Simulation summary

1. lithium cadmium gallium selenide (LiCd2GaSe4) in I-4, #82, Zn-on-Li substitution (ZnLi), substituted fraction x = 1/4: r2SCAN lattice parameter a 5.958 angstrom, c-axis length 11.78 angstrom, average of the 4 shortest interatomic distances from the doping site 2.488 angstrom, volume change per atom 1.211 %
2. ordered NiGe0.25Si0.75 in Cmc2_1, #36, Al-on-Si substitution (AlSi) (next to 6 Ni and 2 Si), x_Al = 16.7%: r2SCAN lattice parameter a 6.816 angstrom, unit cell dimension b 11.27 angstrom, c-axis length 5.143 angstrom, average of the 8 shortest interatomic distances from the doping site 2.502 angstrom, volume change per atom 0.818 %
3. ordered Sn0.2Si0.8C in R3m, #160, P-on-Si substitution (PSi) (site 1 of 4), x_P = 6.25%: r2SCAN lattice parameter a 3.175 angstrom, c-axis length 39.09 angstrom, average of the 4 shortest interatomic distances from the doping site 1.873 angstrom, volume change per atom -0.315 %
4. UO2Cl, sheet: PBEsol lattice parameter a 3.922 angstrom, unit cell dimension b 4.111 angstrom, average nearest-neighbor distance ⟨d_NN⟩ 2.260 angstrom, geometric thickness (center to center of the outermost atoms) 7.116 angstrom, average distance from Cl to its 3 nearest neighbors 2.804 angstrom
5. Hf-Nb-Al compound Hf3NbAl8 in Cm, #8, Ga-on-Al substitution (GaAl) (site 2 of 4), substituted fraction x = 1/24: r2SCAN lattice parameter a 9.038 angstrom, unit cell dimension b 5.219 angstrom, c-axis length 9.028 angstrom, average of the 6 shortest interatomic distances from the doping site 2.614 angstrom, volume change per atom -0.203 %
6. scandium gallium aluminum nitride (Sc2GaAl3N6) in P3m1, #156: PBEsol lattice parameter a 2.997 angstrom, c-axis length 14.56 angstrom
7. TiP2O6F2 in P-3, #147, Sb-on-P substitution (SbP), substituted fraction x = 1/6: r²SCAN+D3(BJ) lattice parameter a 5.116 angstrom, average of the 4 shortest interatomic distances from the doping site 1.849 angstrom, volume change per atom 4.311 %
8. ordered Ga0.5Al1.5BP3 in C2, #5, As-on-P substitution (AsP) (next to 2 Al and 2 B), substituted fraction x = 1/18: r2SCAN lattice parameter a 5.119 angstrom, unit cell dimension b 16.02 angstrom, c-axis length 5.126 angstrom, average of the 4 shortest interatomic distances from the doping site 2.290 angstrom, volume change per atom 0.821 %
9. Mg-W-Rh compound Mg2WRh3 in P4/mmm, #123, Zn-on-Mg substitution (ZnMg), substituted fraction x = 1/8: r2SCAN lattice parameter a 2.915 angstrom, c-axis length 10.28 angstrom, average of the 12 shortest interatomic distances from the doping site 2.732 angstrom, volume change per atom -0.894 %
10. ordered Ga0.25Al0.75P0.25As0.75 in Pmm2, #25: r2SCAN lattice parameter a 3.978 angstrom, unit cell dimension b 7.959 angstrom, c-axis length 5.616 angstrom
11. ordered Sc0.625Al0.375N in R-3m, #166, C-on-N substitution (CN) (site 3 of 4), x_C = 12.5%: r2SCAN lattice parameter a 3.073 angstrom, c-axis length 60.80 angstrom, average of the 6 shortest interatomic distances from the doping site 2.304 angstrom, volume change per atom 1.499 %
12. ZnBF5 in C2/c, Ga substituting for Zn, 1 in 4: HSE06 lattice parameter a 7.176 angstrom, unit cell dimension b 8.272 angstrom, c-axis length 7.218 angstrom, average of the 2 shortest interatomic distances from the doping site 1.955 angstrom, volume change per atom 3.640 %
13. ordered In0.8Ga0.2P0.6As0.4 in Imm2, #44: r2SCAN lattice parameter a 4.161 angstrom, unit cell dimension b 20.90 angstrom, c-axis length 5.881 angstrom, mass per unit volume 5.013 g cm⁻³, average nearest-neighbor distance ⟨d_NN⟩ 2.503 angstrom, minimum atomic pair distance r_min 2.376 angstrom
14. yttrium iron silicide (Y2Fe3Si) in P6_3/mmc, #194: PBEsol lattice parameter a 5.096 angstrom, c-axis length 8.144 angstrom, mass per unit volume 6.772 g cm⁻³, average nearest-neighbor distance ⟨d_NN⟩ 2.657 angstrom, minimum atomic pair distance r_min 2.511 angstrom
15. Mg2Rh5GaB2 in P4/mbm, Zn substituting for Ga, 1 in 4: r2SCAN lattice parameter a 9.335 angstrom, c-axis length 2.909 angstrom, average of the 8 shortest interatomic distances from the doping site 2.578 angstrom, volume change per atom -0.025 %
16. Pb6SSe2Te3 in P1, #1: PBEsol lattice parameter a 4.415 angstrom, unit cell dimension b 7.639 angstrom, c-axis length 11.68 angstrom
17. Ga2InAsSb2 in Pm, #6, Ge-on-As substitution (GeAs) (next to 4 Ga), substituted fraction x = 1/4: r2SCAN lattice parameter a 7.483 angstrom, unit cell dimension b 4.312 angstrom, c-axis length 10.66 angstrom, average of the 4 shortest interatomic distances from the doping site 2.478 angstrom, volume change per atom -0.267 %
18. platinum silicide (Pt3Si) in C2/m, #12, Ni-on-Pt substitution (NiPt) (site 1 of 3), substituted fraction x = 1/24: r2SCAN lattice parameter a 7.704 angstrom, unit cell dimension b 7.811 angstrom, c-axis length 5.373 angstrom, average of the 2 shortest interatomic distances from the doping site 2.357 angstrom, volume change per atom -1.141 %
19. Sc-Rh-Ga compound ScRh4Ga3 in R-3m, #166, Ni-on-Rh substitution (NiRh) (8-fold site), substituted fraction x = 1/16: r2SCAN lattice parameter a 4.312 angstrom, c-axis length 20.98 angstrom, average of the 8 shortest interatomic distances from the doping site 2.599 angstrom, volume change per atom -0.500 %
20. silver manganese titanium sulfide (AgMnTiS4) in Imma, #74, Pb-on-Ag substitution (PbAg), substituted fraction x = 1/4: PBEsol lattice parameter a 7.145 angstrom, unit cell dimension b 7.212 angstrom, c-axis length 10.35 angstrom, average of the 4 shortest interatomic distances from the doping site 2.621 angstrom, volume change per atom 4.271 %
21. strontium palladium bismuth oxide (SrPdBi2O6) in R3, #146: r2SCAN lattice parameter a 5.917 angstrom, c-axis length 14.81 angstrom
22. PbO in Fm-3m: r2SCAN lattice parameter a 5.215 angstrom, mass per unit volume 10.45 g cm⁻³, average nearest-neighbor distance ⟨d_NN⟩ 2.608 angstrom, average distance from Pb to its 6 nearest neighbors 2.608 angstrom [experiment: PbO (phase not stated): density = 9.14 g/cm³ (298 K)]
23. barium tantalum ruthenium oxide (Ba2TaRuO6) in P4/mmm, #123, P-on-O substitution (PO) (next to 2 Ta), substituted fraction x = 1/24: r2SCAN lattice parameter a 5.743 angstrom, c-axis length 4.192 angstrom, average of the 2 shortest interatomic distances from the doping site 2.283 angstrom, volume change per atom 3.186 %
24. KBe4As3 in P4/mmm: r2SCAN lattice parameter a 3.767 angstrom, c-axis length 9.828 angstrom
25. Mg-Y-Cu compound MgY3Cu8 in Cm, #8: r2SCAN lattice parameter a 8.912 angstrom, unit cell dimension b 5.145 angstrom, c-axis length 8.948 angstrom
26. β-Ge3N4 in P63/m: HSE06 lattice parameter a 8.026 angstrom, c-axis length 3.074 angstrom, mass per unit volume 5.306 g cm⁻³, average nearest-neighbor distance ⟨d_NN⟩ 1.830 angstrom, minimum atomic pair distance r_min 1.827 angstrom [experiment: a = 8.032 Å (powder diffraction); Ge3N4 (rhombohedral, R-3): density = 5.25 g/cm³ (pycnometry)]
27. Sc-Ti-Co compound ScTiCo2 in Fm-3m, #225: PBEsol lattice parameter a 6.015 angstrom, mass per unit volume 6.431 g cm⁻³, average nearest-neighbor distance ⟨d_NN⟩ 2.604 angstrom, minimum atomic pair distance r_min 2.604 angstrom
28. Sc-Pd-Ga compound ScPdGa4 in P2_1/m, #11: r2SCAN lattice parameter a 4.101 angstrom, unit cell dimension b 6.666 angstrom, c-axis length 7.752 angstrom
29. Ti-Pt-Ni compound Ti3Pt2Ni in P2_1/m, #11: PBEsol lattice parameter a 5.274 angstrom, unit cell dimension b 4.328 angstrom, c-axis length 7.816 angstrom, mass per unit volume 11.18 g cm⁻³, average nearest-neighbor distance ⟨d_NN⟩ 2.567 angstrom, conventional unit cell angle β 99.45 deg
30. Au-Cu compound Au2Cu3 in R-3m, #166: r2SCAN lattice parameter a 4.886 angstrom, c-axis length 10.79 angstrom
31. europium mercury tin sulfide (EuHgSnS4) in Ama2, #40: PBEsol lattice parameter a 10.17 angstrom, unit cell dimension b 10.14 angstrom, c-axis length 6.560 angstrom
32. NaNbO3 (sodium niobate) in R3c, #161, Hg-on-Na substitution (HgNa), substituted fraction x = 1/8: PBEsol lattice parameter a 5.523 angstrom, c-axis length 13.74 angstrom, average of the 6 shortest interatomic distances from the doping site 2.643 angstrom, volume change per atom 1.423 %